Task: estimate the HSEsol result for PtNiCuRu (Pmmm, orthorhombic) (remark: doubtful: the cell and its end members may not have kept one structure).
Answer: energy of mixing from PtNiCu2 and PtNiRu2 in the P4/mmm structure 182.7 meV/atom

Task: estimate the PET-OMAD-S (machine-learned potential) result for cadmium oxide (Fm-3m, cubic) (+1.6% (001) biaxial strain).
Answer: energy relative to the unstrained cell 3.872 meV/atom and mean in-plane stress, positive in tension 2.872 GPa

Q: What does DFT-PBEsol give for LaO2 (C2/m, monoclinic)?
A: The volume is 15.1 Å³/atom.

Task: estimate the DFT-PBEsol result for CaZrCl6 (Fm-3m, cubic) (remark: without LO-TO splitting).
Answer: top optical phonon 352 cm-1

Q: What does TASK give for ordered GeS0.5Se0.25Te0.25 (Cm, monoclinic)?
A: The calculated band gap is 0.69 eV.

Task: estimate the DFT-HSE06 result for AgBi3O6 (P2/m, monoclinic).
Answer: density 8.977 g/cm³, mean distance to the nearest neighbour 2.125 Å, lattice constant a 3.980 Å, lattice constant b 5.651 Å, lattice constant c 6.944 Å and β of the conventional cell 100.3 °

Task: estimate the DFT-r2SCAN result for scandium aluminate (P21/m, monoclinic) (ε_biax = +3% in the (100) plane, all other strains zero).
Answer: mean in-plane stress, positive in tension 10.14 GPa

Q: What does AM05 give for LaCu2Zn2 (I4/mmm, tetragonal) (+2% (110) biaxial strain)?
A: The volume is 17.8 Å³/atom.

Task: estimate the DFT-HSE06 result for TiNbVW (F-43m, cubic) (-0.75% (001) biaxial strain).
Answer: calculated band gap 0.00 eV

Task: estimate the DFT-r2SCAN result for Hg2Mg4SeTe5 (P3m1) (+1.6% uniaxial strain along [11-20], other dimensions held) (remark: without LO-TO splitting).
Answer: top optical phonon 294 cm-1

Q: What does DFT-HSE06 give for TiRh2 (Cmmm, orthorhombic) (remark: without LO-TO splitting)?
A: The top optical phonon is 291 cm-1.

Q: What does SOGGA give for Nb3MoRu2 (Cmmm, orthorhombic) (+1.5% (001) biaxial strain)?
A: The density of states within about 0.2 eV of the Fermi level is 0.737 states/eV per atom, the energy relative to the unstrained cell is 7.915 meV/atom and the mean in-plane stress, positive in tension is 5.858 GPa.

Task: estimate the TASK result for Zr2HfS2Se4 (P3m1) (on the lattice of Zr2PtS2Se4).
Answer: calculated band gap 0.97 eV

Task: estimate the DFT-PBEsol result for Ca2CN2Cl2 (C2/m).
Answer: elastic Debye temperature 388.8 K

Task: estimate the r²SCAN+SOC result for Cu6In2N (Fm-3m, cubic) (remark: doubtful).
Answer: density of states within about 0.2 eV of the Fermi level 0.466 states/eV per atom

Q: What does DFT-PBEsol give for HfTa2AlC4 (Pmmm, orthorhombic)?
A: The elastic Debye temperature is 607.7 K.

Task: estimate the TM result for Pt2CdGa2 (P-3m1) (remark: doubtful: the cell isn't fully relaxed).
Answer: volume 17.4 Å³/atom

Task: estimate the MACE-MPA-0 (machine-learned potential) result for YGa4AlN6 (P3m1, trigonal).
Answer: volume 12.6 Å³/atom

Q: What does r²SCAN+SOC give for Ca2Ga2In (Immm, orthorhombic)?
A: The density of states within about 0.2 eV of the Fermi level is 0.558 states/eV per atom.

Task: estimate the DFT-PBEsol result for Ba2La2O2S3 (C2/m, monoclinic) (remark: doubtful: it relaxed to a cell whose proportions differ from the given one's by over 8%).
Answer: mean electron mass 0.75 m_e

Q: What does HISS give for AlGa3CO4 (Cc)?
A: The calculated band gap is 5.24 eV.

Task: estimate the DFT-r2SCAN result for CuGeAsS (R3m, rhombohedral) (remark: doubtful).
Answer: lattice thermal conductivity along the c axis at 300 K 13.13 W/(m K)

Task: estimate the M06-SX result for beta-HgS (F-43m).
Answer: calculated band gap 0.62 eV
In experiments on HgS (F-43m), the optical gap is 0.54 eV (film, absorption edge from transmission and reflection).

Task: estimate the DFT-r2SCAN result for Ga2SSe2 (Cm, monoclinic).
Answer: mean electron mass 0.20 m_e